Computed values

| compound | symmetry | case | theory | remark | result | measured |
|---|---|---|---|---|---|---|
| monoclinic Sb2OTe2 | C2/m, #12 | Sb_Te^0 defect (site 2 of 2), 30-atom cell, μi = μi(pure element) | MACE-MPA-0+D3(BJ) (machine-learned potential) | - | defect formation enthalpy ΔHf 0.79 eV | - |
| MgZn4O5 | C2/m | (100) surface, 4.3 Å film | HSEsol | - | IP 5.84 eV | - |
| monoclinic VMoCo3Ni | C2, #5 | - | PBE | - | N(E) within ~0.4 eV of EF 1.285 states/eV per atom; spin polarization P close to the Fermi level -27.03 %; highest spin moment of any atom 0.776 Bohr magnetons; mixing enthalpy with respect to C2/m VMoNi4 and C2/m VMoCo4 9.330 meV atom⁻¹ | - |
| ReTe2 | Pa-3 | (110) surface, 9.2 Å film | PBEsol | - | mean NN distance 2.618 Å; separation of the film's two opposite outermost atomic planes 8.495 Å; minimum distance between any two atoms 2.542 Å | - |
| alpha-quartz germanium dioxide (0001) | P3221, #154 | 7.7-Å-thick slab | PBE | - | IP 8.21 eV | - |
| w-boron nitride | P63mc, #186 | - | HSE06 | - | calculated largest energy gap near the Fermi level 6.519 eV; calculated HOMO-LUMO energy gap ΔEHL 6.519 eV | BN (hexagonal, P63/mmc): band gap 6.4 eV (approximate) |
| monoclinic Ca4GeN4 | P21/c, #14 | Sb_Ge defect, substituted fraction x = 1/4 | r2SCAN | doubtful: it includes the strain energy of another functional's geometry | substitution energy 2.38 eV | - |
| monoclinic Ti2SiO6 | C2, #5 | - | SevenNet-0 (machine-learned potential) | - | mixing enthalpy with respect to P3221 SiO2 and P3221 TiO2 -6.571 meV atom⁻¹ | - |
| trigonal SnPb3I8 | P-3m1, #164 | - | LDA | doubtful: it includes the strain energy of another functional's geometry | mixing enthalpy with respect to P-3m1 PbI2 and P-3m1 SnI2 0.173 meV atom⁻¹ | - |
| orthorhombic NiGe | Pnma | (001) surface, 5.7 Å film | PET-OMat-S (machine-learned potential) | - | surface energy γ 1.18 J/m^2 | - |
| CdIn2 | - | (001)-oriented film, approx. thickness: 8 Å, orientation: {111} (parent cubic basis), substitution: Sn for outermost In | WC | - | electron work function 4.05 eV | - |
| PtTe | R-3m | neutral Te vacancy, 28-atom cell | rev-vdW-DF2 | - | N(E) within ~0.4 eV of EF 0.502 states/eV per atom | - |
| BeVMn | Ama2 | - | MACE-MPA-0 (machine-learned potential) | - | ΔHf -0.19 eV per atom | - |
| cubic MnZn (110) | Pm-3m, #221 | 17.0-Å-thick slab | PET-OMat-S (machine-learned potential) | not the ground state | surface energy γ 1.40 J/m^2 | - |
| monoclinic gallium oxide (100) | - | 17.9-Å-thick slab | PBE | - | E_vac − E_CBM 4.90 eV | electron affinity 4 eV (single crystal, (100) face, photoemission spectroscopy) |
| delta′-Ti2N | I41/amd | (001) surface, 8.8 Å film | PBEsol | - | electron work function 3.62 eV | - |
| rhombohedral GeSb2Se2Te2 | R3m, #160 | - | LDA | doubtful: it includes the strain energy of another functional's geometry | ΔHf -0.14 eV per atom | - |
| CsCl-type ScAg | - | V_Sc^0 defect, calculated in a cell of 32 atoms | r2SCAN | - | average nearest-neighbor outward relaxation at the defect site 0.093 Å; maximum change in position of a host atom 0.100 Å | - |
| monoclinic ordered Zn0.5Cd0.5S0.75Se0.25 | Cm, #8 | - | optB88-vdW | - | orientationally averaged effective hole mass (harmonic average) 0.323 m0; mixing enthalpy with respect to Cm Zn4S3Se and Cm Cd4S3Se 26.86 meV atom⁻¹ | - |
| orthorhombic YRe2GeC | Cmcm, #63 | - | PW91 | - | calculated band gap Eg 0.00 eV | - |
| NbSbO5 | Cc | neutral O vacancy (next to 1 Nb and 1 Sb), 28-atom cell | BLYP | - | calculated largest energy gap near the Fermi level 1.403 eV; calculated HOMO-LUMO energy gap ΔEHL 1.403 eV | - |
| hexagonal Ti2Ga (10-10) | P63/mmc, #194 | 7.7-Å-thick slab | PBEsol | - | mean NN distance 2.571 Å; separation of the film's two opposite outermost atomic planes 6.460 Å; minimum distance between any two atoms 2.545 Å | - |
| rhombohedral ordered Ba0.5Sr0.5F2 | R-3m, #166 | - | PBE | - | lattice parameter a 4.297 Å; c 20.99 Å | - |
| vanadium monoselenide | - | (11-20)-oriented film, approximately 7 Å thick, with S on the outermost Se sites | PBEsol | - | mean NN distance 2.383 Å; thickness between the outermost atoms 6.686 Å; nearest-neighbour distance from a substitution site to the rest of the slab 2.350 Å | - |